We ran LAK on Pb5S2SeTe2 (I4mm) (+1.6% biaxial strain in the (110) plane) and found that its V/N is 34.4 Å³ per atom.

When SiCl4 (I-43m) (at 0.5 GPa) is calculated with rVV10, the V/N is 29.8 Å³ per atom.

When monoclinic RuGaC (#11) is calculated with PBEsol, the V/N is 12.3 Å³ per atom.

We ran GFN1-xTB (tight binding) on Ru (Fm-3m) (+0.5% biaxial strain in the (111) plane) and found that its V/N is 14.2 Å³ per atom. Experimentally, unstrained Ru (P63/mmc) has a volume of 13.55 Å³/atom (diffraction).

When La4Pd3Rh (P-1) (+1% biaxial strain in the (001) plane) is calculated with r2SCAN, the V/N is 25.3 Å³ per atom.

We ran TM on K2NiF4-type Sr2TiO4 and found that its V/N is 13.7 Å³ per atom. In the lab, Sr2TiO4 (I4/mmm) shows a volume of 13.58 Å³/atom (diffraction).

When Hf2W7 (P-3m1) is calculated with r2SCAN, the V/N is 16.8 Å³ per atom.

When monoclinic CoPd2PtGe8 (#5) is calculated with PET-OMat-S (machine-learned potential), the V/N is 17.1 Å³ per atom.

We ran PET-MAD-S 1.6 (machine-learned potential) on hexagonal Hf4AlC2Se (#187) and found that its V/N is 16.1 Å³ per atom.

We ran PET-OMat-S (machine-learned potential) on cubic NiRhPdGa (#216) and found that its V/N is 13.6 Å³ per atom.

When cubic YMnNi4 (#216) is calculated with r2SCAN, the V/N is 13.6 Å³ per atom.

When cubic Cu2FeAl (#225) is calculated with PET-OMat-S (machine-learned potential) (remark: not the ground state), the V/N is 12.6 Å³ per atom.

When rhombohedral BaCoC2O6 (#166) (NSP calculation) is calculated with PBEsol, the V/N is 11.4 Å³ per atom.

When triclinic C7H5NTe5 (#2) is calculated with r2SCAN+D4, the V/N is 17.3 Å³ per atom.

When orthorhombic Hf5C4P (#71) is calculated with HISS, the V/N is 13.5 Å³ per atom.

We ran PET-OMat-S (machine-learned potential) on orthorhombic Sc4Y3Te (#65) and found that its V/N is 29.7 Å³ per atom.